Computed values

Within PBEsol, the Va_O[0] defect (next to 1 Ge and 1 Zr) in Zr2GeSiO8 in P-4m2 (24-atom cell, from the pure elements) is found to have a ΔE_f of 4.11 eV. the Pt5PdGe3 (010) surface in Amm2 (5.9 Å film) was studied in PBEsol, where its density of states within about 0.2 eV of the Fermi energy equals 0.405 states/eV per atom. The Se_N defect (next to 6 Sc) in InSc2Y2N5 in R-3m (6.67% Se) was studied in r2SCAN, where its length of lattice vector a equals 3.390 angstrom, its length of lattice vector c equals 40.78 angstrom, its average of the 6 shortest interatomic distances from the doping site equals 2.581 angstrom and its relative variation of the volume per atom equals 4.384 %. Within LDA, the Ag_Pb defect in SnPbSTe in R3m (1 in 7) (remark: doubtful: it includes the strain energy of another functional's geometry) is found to have an energy of substitution of 1.14 eV. TiTaSi4 in F222 was studied in PBE, where its density of states within about 0.2 eV of the Fermi energy equals 0.251 states/eV per atom. Within PBEsol, the ullmannite-type PdSbSe (001) surface (12.6 Å film) is found to have an E_surf of 0.57 J/m2. Within EAM (force field), the L12 NiFe3 (111) surface (8.0 Å film) is found to have an E_surf of 1.40 J/m2. Within PBE0@PBE, the β-Ga2O3 (100) surface (11.9 Å film) is found to have an ionization potential (IP) of 8.78 eV. Within optB88-vdW, the AlGaO3 (10-11) surface in R-3 (12.1 Å film) is found to have a computed E_gap of 2.69 eV. When AlGaO3 (alloy, R-3c) is measured, the band gap is 6.45 eV (film, XPS energy-loss onset). Within PBEsol, the NbSiC2 (11-20) surface in P6_3mc (4.8 Å film) is found to have a density of states within about 0.2 eV of the Fermi energy of 0.241 states/eV per atom. An isolated sheet of CdTeMoO6 in P-42_1m (2 layers) was studied in PET-OMat-S+D3(BJ) (machine-learned potential), where its cleavage energy equals 0.55 J/m2. Within PET-OMat-S (machine-learned potential), the (100) surface of Pd2GeSi in Pmn21 (5.2 Å film) is found to have an E_surf of 1.04 J/m2. Within PBE, a neutral Br-on-I antisite (next to 2 Cs and 4 Rb) in Cs3Rb2Br2I3 in I4/mmm (30-atom cell, from the pure elements) is found to have a ΔE_f of -0.37 eV. InScYN3 in P3m1 was studied in MACE-MPA-0+D3(BJ) (machine-learned potential), where its lowest zone-centre optic mode frequency (negative when imaginary) equals 87.32 cm⁻¹. Within r2SCAN, a (111)-oriented film of Ga2Au (about 7 Å thick, with Ge for the outermost Ga) is found to have a work function of 4.63 eV. the Ga2Y (11-20) surface in P6/mmm (10.6 Å film) was studied in PBEsol (remark: doubtful), where its density of states within about 0.2 eV of the Fermi energy equals 0.717 states/eV per atom. The Va_Si[0] defect (next to 4 Si and 4 Ti) in Ti3ZrSi8 in Amm2 (36-atom cell) was studied in PBEsol, where its density of states within about 0.4 eV of the Fermi energy equals 0.302 states/eV per atom. An isolated sheet of MoWSe4 in C2/m (2 layers) was studied in r2SCAN, where its ionization potential (IP) equals 5.26 eV. An isolated sheet of Sc2Ge2S5 in P-3m1 (1 layer) was studied in rev-vdW-DF2, where its mean NN distance equals 2.597 angstrom, its thickness t measured between outermost atomic centres equals 12.14 angstrom and its length of lattice vector a equals 3.762 angstrom. Within LDA, the Li_i[0] defect in Sn2GeSiO8 in C2 (24-atom cell, from the pure elements) (remark: doubtful: it includes the strain energy of another functional's geometry) is found to have a ΔE_f of -2.40 eV. The (11-20) surface of InGaPSb in R3m (8.6 Å film) was studied in LDA, where its ionization potential (IP) equals 4.90 eV. K3B2TaNb2O12 in Amm2 was studied in PBE (remark: doubtful: it includes the strain energy of another functional's geometry), where its K3B2Ta3O12–K3B2Nb3O12 mixing energy (P-62m endmembers as reference) equals -0.206 meV per atom. YSc2Al3N6 in Cm was studied in PBE, where its length of lattice vector a equals 16.38 angstrom, its length of lattice vector b equals 3.141 angstrom and its length of lattice vector c equals 5.389 angstrom. Within LDA, the AlGaN2 (11-20) surface in R3m (4.7 Å film) is found to have an ionization potential (IP) of 5.58 eV.